Computed values

HSE06 gives Mg3ZnS4 (I-42m) (on the lattice of Mg3ZnSe4) a theoretical electronic band gap of 3.47 eV.

TASK predicts that Al4NPAs2 (P-4m2) has a theoretical electronic band gap of 1.56 eV.

LDA predicts that Na2InSbI3Br3 (P1) has a theoretical electronic band gap of 1.42 eV.

HSE06 gives PdSnSeS2 (C2/m) a theoretical electronic band gap of 1.81 eV.

PBEsol predicts that LiO (P42/mmc, No. 131) has a theoretical electronic band gap of 0.00 eV. Measurements on LiO (P63/mmc) find an optical gap of 3.0 eV (powder, 295 K, UV/Vis diffuse reflectance).

DD-r2SCANH predicts that InAgTe2 (I-42m, No. 121) (+0.5% biaxial strain in the (110) plane) has a theoretical electronic band gap of 1.93 eV. Experimentally, unstrained InAgTe2 (I-42d) has a band gap of 1.0 eV (approximate).

HSE06 predicts that Ga3AlCu2O8 (R-3m, No. 166) (remark: doubtful) has a theoretical electronic band gap of 2.51 eV.

r2SCAN-L predicts that GaAgZr (P-6m2, No. 187) has a theoretical electronic band gap of 0.00 eV.

HSE12+SOC gives Hf2TaZr3N6 (R32) a theoretical electronic band gap of 0.00 eV.

r2SCAN+SOC gives PbSnGe3Si3 (Pm, No. 6) (+2% biaxial strain in the (001) plane) a theoretical electronic band gap of 0.00 eV.

HSE06 predicts that Al5AsSb4 (Cm, No. 8) has a theoretical electronic band gap of 1.66 eV.

PBEsol+SOC gives Al4GaInP6 (P3m1, No. 156) (-1% biaxial strain in the (0001) plane) a theoretical electronic band gap of 0.85 eV.

HSE06 predicts that Cd3CaF8 (Pm-3m, No. 221) has a theoretical electronic band gap of 5.70 eV.

MN15 gives CuSnF6 (P-1) (-3% uniaxial strain along [010]) a theoretical electronic band gap of 6.68 eV.

HSE06 gives TiAg3NaS4 (P-43m, No. 215) a theoretical electronic band gap of 2.51 eV.

DD-RSH-CAM gives SrC2N2Se2 (C2/c) a theoretical electronic band gap of 5.75 eV.

r2SCAN predicts that Bi3GaZr2 (P-4m2, No. 115) has a theoretical electronic band gap of 0.00 eV.

PBEsol gives Ag3Ir (Cmmm, No. 65) a theoretical electronic band gap of 0.00 eV.

r2SCAN+D3(BJ)-ATM predicts that BiBaSbO6 (P312, No. 149) has a theoretical electronic band gap of 2.39 eV.

sX-LDA predicts that 2H-GaP (+1% biaxial strain in the (11-20) plane) has a theoretical electronic band gap of 1.69 eV. When GaP (P63mc) is measured, the band gap is 2.19 eV (nanostructure, film, 10 K, photoluminescence excitation).

SCAN0 predicts that HfMg2O4 (Imma, No. 74) has a theoretical electronic band gap of 6.99 eV.

HSE06 predicts that Mg3BaTe4 (P63/mmc, No. 194) has a theoretical electronic band gap of 1.39 eV.

vdW-DF2 gives NbSc2LiO6 (R3, No. 146) (+4.5% biaxial strain in the (0001) plane, other dimensions held) a theoretical electronic band gap of 3.71 eV.

HSE06 gives AlIn3P2As2 (Cm, No. 8) a theoretical electronic band gap of 1.32 eV.